| crystal | symmetry | case | method | remark | computed minimum direct energy gap [eV] | experiment |
|---|---|---|---|---|---|---|
| zinc-blende ZnS | F-43m | -0.5% biaxial strain in the (111) plane | r²SCAN | - | 2.734 | unstrained ZnS (sphalerite, F-43m): band gap = 3.7 eV (0 K) |
| rhombohedral BiBaO3 | - | +2.25% (11-20) biaxial strain, out-of-plane dimension fixed | HSE03 | doubtful: the cells may differ in a second way, such as a distortion that only some of them made, so their differences needn't come from the stated change | 1.539 | - |
| Sn2HfS5Se | Cm, #8 | under uniaxial strain of -4.5% in the [001] direction | GW (G₀W₀@PBE) | - | 1.638 | - |
| SnCd3S3Te | R3m, #160 | - | evGW0@r²SCAN | - | 2.527 | - |
| AlB2N3 | P63mc, #186 | under 12 GPa | HSE | - | 6.717 | - |
| In2S3 | C2/m, #12 | +3% (001) biaxial strain, out-of-plane dimension fixed | CAM-B3LYP+SOC | - | 4.421 | unstrained In2S3 (β, I41/amd): smallest direct gap = 2.03 eV (300 K, optical) |
| TaIrGe | F-43m | - | DD-PBE0 | - | 1.978 | - |
| IrSbP | P21/c, #14 | (001) in-plane biaxial strain of +3% | mTASK | - | 1.117 | - |
| BiSAt | P21/m | +4.5% uniaxial strain along [100] | PBE0 | - | 2.800 | - |
| MgZnS2 | P4/mmm, #123 | - | HSE | - | 1.920 | - |
| AlGaAs2 | Pmm2, #25 | - | DD-PBE0 | - | 1.611 | - |
| AgKF2 | P63/mmc, #194 | (11-20) in-plane biaxial strain of +3% | HSE | - | 3.980 | - |
| FrRbTiCl6 | F-43m | - | r²SCAN+D3(BJ)-ATM | - | 2.544 | - |
| monoclinic HfO2 | P21/c, #14 | +1.5% [100]/[010] shear strain | HSE | - | 5.764 | unstrained HfO2 (monoclinic, P21/c): smallest direct gap = 5.61 eV (powder, 300 K, diffuse reflectance) |
| B2NP | Pmn21, #31 | - | r²SCAN | - | 0.988 | - |
| Al2PSb | Pmc21 | at 4 GPa | WC | - | 0.769 | - |